{"compound": "orthorhombic inverse perovskite Ca3SiO", "space_group": "#62", "measured": "band gap = 0.87 eV (powder, diffuse reflectance)", "method": "r2SCAN meta-GGA", "calculated Eg^dir [eV]": 0.346}
{"compound": "CdSnMg2O4", "space_group": "#25", "method": "r2SCAN meta-GGA", "harmonic mean of the directional hole effective masses [mₑ]": 2.210}
{"compound": "LaYbH2O4", "space_group": "#6", "system": "-1.6% biaxial strain in the (100) plane", "method": "GGA-PBEsol", "remark": "4f levels left out", "calculated band gap Eg [eV]": 3.82}
{"compound": "In3BP4", "space_group": "Amm2", "method": "r2SCAN meta-GGA", "heat of formation [eV atom⁻¹]": -0.10}
{"compound": "Ca2Cu2CoO2S2", "space_group": "#139", "method": "r2SCAN meta-GGA", "net magnetization [μB/atom]": 0.16}
{"compound": "BaP3", "space_group": "#14", "method": "GGA-PBEsol", "electron effective mass [mₑ]": 0.68}
{"compound": "BaBe2ZnB2O6F2", "space_group": "#147", "system": "at 2 GPa", "method": "HSE06 hybrid DFT", "remark": "doubtful", "harmonic mean of the directional hole effective masses [mₑ]": 1.937}
{"compound": "VTe2", "space_group": "Pa-3", "method": "rVV10", "bulk elastic modulus [GPa]": 60}
{"compound": "Zn2CdTe3", "space_group": "#36", "method": "GGA-PBEsol", "electron effective mass [mₑ]": 0.08}
{"compound": "InGa3N4", "space_group": "#160", "method": "GGA-PBEsol", "elastic Debye temperature θD [K]": 524.2}
{"compound": "Sc2Se3", "space_group": "#70", "system": "+3% uniaxial strain along [001]", "measured": "unstrained Sc2Se3 (Fddd): band gap = 2.13 eV", "method": "HSE12s", "calculated band gap Eg [eV]": 1.49}
{"compound": "Cu2GaAlO4", "space_group": "#164", "system": "+1.6% biaxial strain in the (0001) plane, other dimensions held", "measured": "unstrained CuAl0.5Ga0.5O2 (alloy, R-3m): band gap = 2.84 eV (optical absorption)", "method": "revTPSS", "calculated band gap Eg [eV]": 1.18}
{"compound": "FeCo3Pd3", "space_group": "#44", "system": "at 4 GPa", "method": "r2SCAN meta-GGA", "remark": "doubtful: it relaxed to a cell whose proportions differ from the given one's by over 8%", "mean atomic volume [Å3/atom]": 12.8}
{"compound": "Pb3SeO6", "space_group": "#148", "method": "AM05", "calculated Eg^dir [eV]": 1.936}
{"compound": "NaP3O8", "space_group": "#12", "system": "-2% uniaxial strain along [001]", "method": "DSH", "calculated Eg^dir [eV]": 9.598}
{"compound": "ZrTiWTe6", "space_group": "#162", "method": "DFT-LDA", "average DOS within approximately ±0.4 eV of the Fermi level [states/eV per atom]": 0.545}
{"compound": "Ni3AuIn2", "space_group": "#191", "method": "PET-OMat-S (machine-learned potential)", "bulk elastic modulus [GPa]": 109}
{"compound": "PbTiAs2O8", "space_group": "#12", "system": "+4.5% biaxial strain in the (010) plane", "method": "HSE06 hybrid DFT", "unit-cell parameter a [angstrom]": 8.743, "lattice parameter b [angstrom]": 5.350, "length of lattice vector c [angstrom]": 7.838, "ρ [g/cm^3]": 4.831, "average distance from each atom to its closest neighbor [angstrom]": 1.784, "shortest bond length from O to its first coordination sphere [angstrom]": 1.665}
{"compound": "CuCd2ScTe4", "space_group": "I-42m", "method": "r2SCAN meta-GGA", "mean atomic volume [Å3/atom]": 32.8}
{"compound": "SrCaFeSnO6", "space_group": "#216", "method": "LDA (VWN)", "average DOS within approximately ±0.2 eV of the Fermi level [states/eV per atom]": 0.457, "spin polarisation of the electronic states near the Fermi level [%]": -66.08, "largest local spin magnetic moment μ_spin [Bohr magnetons]": 2.643}
{"compound": "ZrCo3Ge2Si2", "space_group": "#6", "method": "MACE-MPA-0 (machine-learned potential)", "mean atomic volume [Å3/atom]": 13.9}
{"compound": "Cs4RbCuSb2", "space_group": "#166", "system": "+1% uniaxial strain along [1-100]", "method": "GGA-PBEsol", "strain energy per atom [meV/atom]": 0.079, "tension-positive uniaxial stress [GPa]": 0.065}
{"compound": "CePt2Zn3", "space_group": "#191", "method": "WC", "net magnetization [μB/atom]": 0.10}
{"compound": "Li3SO4F", "space_group": "#215", "method": "LDA+U", "remark": "doubtful", "harmonic mean of the directional hole effective masses [mₑ]": 4.842}
{"compound": "Mg4Pb3S6Se", "space_group": "#160", "method": "r2SCAN meta-GGA", "mean atomic volume [Å3/atom]": 27.7}
{"compound": "Ti2Ir2Co2ZnGa", "space_group": "#115", "method": "rVV10", "heat of formation [eV atom⁻¹]": -0.57}
{"compound": "SnV2S6", "space_group": "#12", "system": "no spin", "method": "HSE06+D3(BJ)", "calculated band gap Eg [eV]": 0.00}
{"compound": "CoPd3", "space_group": "#129", "measured": "CoPd3 (alloy, Fm-3m): saturation moment per atom = 0.85 μB (magnetic induction)", "method": "HSE06 hybrid DFT", "net magnetization [μB/atom]": 0.81}
{"compound": "TlHCl2", "space_group": "#11", "method": "rev-vdW-DF2", "bulk elastic modulus [GPa]": 8}
{"compound": "Nb4Mo8IrRh3", "space_group": "#8", "system": "-3% biaxial strain in the (001) plane", "method": "r2SCAN meta-GGA", "longest Mo bond length in the first coordination shell [angstrom]": 3.232, "relative change in the (001) interplanar spacing [%]": 2.193}
{"compound": "LaHgPb", "space_group": "#186", "method": "HSE06 hybrid DFT", "mean atomic volume [Å3/atom]": 29.0}
{"compound": "infinite-layer LaNiO2", "system": "at 15 GPa", "method": "r2SCAN meta-GGA", "volumetric strain [%]": -7.807}